As measured, unstrained MoO3 (Pnma) has a band gap of 2.9 eV (direct).
Q: What does GW (G0W0@r2SCAN) give for molybdenum oxide (MoO<sub>3</sub>) (Cmcm, no. 63) (under uniaxial strain of -1% in the [100] direction)?
A: The computed band gap is 0.67 eV.

Experimentally, MgSiN2 (Pna21) has a band gap of 5.6 eV (wurtzite-type superstructure, orthorhombic, powder, X-ray absorption and emission spectroscopy).
Task: estimate the DD-RSH-CAM result for orthorhombic MgSiN<sub>2</sub> (Pna2<sub>1</sub>, no. 33).
Answer: computed band gap 6.42 eV

Q: What does LDA give for C<sub>16</sub>H<sub>22</sub>Br<sub>6</sub>F<sub>2</sub>N<sub>2</sub>Si (P-1, no. 2)?
A: The computed band gap is 2.45 eV.

Q: What does LDA give for intermetallic Ti<sub>5</sub>Pd (P4/mmm, no. 123) (uniaxially strained by +1.6% along [001], zero transverse strain)?
A: The computed band gap is 0.00 eV.